Q: What does GGA-PBE give for Ge-site Al (site 4 of 4) in Ge$_{4}$SiC (P3m1) (1 out of 16)?
A: The energy of substitution is 0.38 eV.

Q: What does MACE-MPA-0 (machine-learned potential) give for neutral Cu in an interstitial position in PtNa$_{2}$C$_{2}$ (P$\bar{3}$m1) (30-atom simulation cell, with respect to the elemental phases)?
A: The energy of formation is 1.07 eV.

Q: What does GGA-PBEsol give for a neutral missing Ga atom (site 1 of 5) in AlGa$_{5}$P$_{6}$ (P3m1) (48-atom supercell) (remark: doubtful)?
A: The total magnetic moment per cell is 0.944 Bohr magnetons.

Task: estimate the GGA-PBE result for Ru2Al3 (I4/mmm).
Answer: lattice parameter along the a axis 3.101 angstrom and c 14.36 angstrom

Task: estimate the GGA-PBEsol result for a (100)-oriented film of PdSi (~11 Å thick, outermost Si replaced by Al).
Answer: E$_{vac}$ − E$_{F}$ 4.29 eV

Q: What does r2SCAN+D3(BJ)-ATM give for a (110)-oriented chalcopyrite InAgSe$_{2}$ surface (thickness t = 10.7 Å)?
A: The EA is 4.54 eV.

Task: estimate the SevenNet-0 (machine-learned potential) result for CdZnMgO$_{3}$ (Cm).
Answer: v$_{t}$ (polycrystal) 2.557 km/s and elastic Debye temperature θ$_{D}$ 358.2 K

Q: What does SevenNet-0 (machine-learned potential) give for In$_{2}$Pd$_{4}$Ca$_{3}$Sr (P1)?
A: The v$_{t}$ (polycrystal) is 1.567 km/s and the elastic Debye temperature θ$_{D}$ is 181.8 K.

Task: estimate the PBE+D3(BJ) result for a free-standing 2D crystal of NiPS$_{3}$ (C2/m) (1L) (remark: not the ground state).
Answer: cleaving energy 0.38 J/m^2

Q: What does PET-OMat-S (machine-learned potential) give for cubic Na$_{3}$SbSe$_{4}$?
A: The K$_{0}$ is 17 GPa.

Task: estimate the LDA+U result for a (001)-oriented TiGe$_{2}$O$_{6}$ surface (C2) (thickness t = 11.7 Å) (remark: doubtful: it includes the strain energy of another functional's geometry).
Answer: surface energy 0.39 J/m^2

Q: What does optB88-vdW give for rock-salt BaS (Fm-3m)?
A: The hole conductivity effective mass (directional harmonic mean) is 0.559 mₑ.

Task: estimate the r2SCAN meta-GGA result for a free-standing 2D crystal of SnPbBr$_{6}$ (R3) (2-layer slab).
Answer: theoretical smallest direct gap 2.016 eV

Task: estimate the r2SCAN meta-GGA result for Cu$_{10}$HfSr (P6/mmm).
Answer: lattice parameter along the a axis 4.963 angstrom and c 8.136 angstrom

Task: estimate the HSE06 hybrid DFT result for a free-standing 2D crystal of SbBr$_{3}$ (C2/m) (2-layer slab).
Answer: theoretical band gap E$_{g}$ 3.06 eV

Q: What does GGA-PBE give for a neutral Sn vacancy in SnSiGe2 (R3m) (28-atom cell, from the pure elements) (remark: doubtful: it includes the strain energy of another functional's geometry)?
A: The energy of formation is 1.10 eV.

Task: estimate the GGA-PBEsol result for a (11$\bar{2}$0)-oriented CoRuSi$_{2}$Sb$_{2}$ surface (R3m) (thickness t = 4.2 Å).
Answer: DOS within ~0.2 eV of E$_{F}$ 0.543 states/eV per atom

Experiment gives BN (hexagonal layered, P63/mmc) a smallest direct gap of 6.36 eV (film, 300 K, photocurrent excitation spectroscopy).
Task: estimate the r2SCAN+rVV10 result for a free-standing 2D crystal of BN (P$\bar{6}$m2) (1L).
Answer: theoretical smallest direct gap 5.390 eV

Q: What does GGA-PBE give for a neutral missing Al atom (site 3 of 3) in ordered Ga$_{0.5}$Al$_{0.5}$N (P3m1) (48-atom supercell) (remark: doubtful: the moment doesn't fit the electron count, so bands are partly filled on this k-mesh)?
A: The total magnetic moment per cell is 2.092 Bohr magnetons and the largest local spin magnetic moment μ$_{spin}$ is 0.425 Bohr magnetons.

Q: What does GGA-PBEsol give for a (11$\bar{2}$0)-oriented Al$_{6}$ThLu surface (P$\bar{6}$m2) (thickness t = 15.7 Å)?
A: The E$_{vac}$ − E$_{F}$ is 3.84 eV.

Q: What does vdW-DF-C09 give for Hf$_{5}$GeN$_{8}$ (R$\bar{3}$m) (remark: doubtful: it includes the strain energy of another functional's geometry)?
A: The E$_{f}$ is -1.69 eV atom⁻¹.

Q: What does r2SCAN meta-GGA give for NbTaLiNaO$_{6}$ (R3)?
A: The average volume per atom is 11.3 Å³ per atom.

Task: estimate the LDA (VWN) result for Nb$_{2}$MoTaHfC$_{5}$ (Imm2) (remark: doubtful: it includes the strain energy of another functional's geometry).
Answer: energy of mixing ΔE$_{mix}$ (reference states: HfTa$_{2}$Nb$_{2}$C$_{5}$ and HfMo$_{2}$Nb$_{2}$C$_{5}$, both in space group Imm2) -1.283 meV per atom

Task: estimate the GGA-PBE result for Ga$_{2}$Al$_{2}$AsPSb$_{2}$ (Pm).
Answer: average volume per atom 26.1 Å³ per atom